Benchmark for π-GdBO3 (C2/c)

Volume
- calculated, r2SCAN: 11.32 Å³/atom
- calculated, PBE+U: 11.6 Å³/atom
- expt.: 11.34 Å³/atom (293 K, diffraction)

Net moment
- calculated, r2SCAN: 0 μB/atom
- calculated, PBE+U: 1.4 μB/atom
- expt.: 1.32 μB (saturation moment per atom, powder, 2 K, magnetisation saturated in 9 T)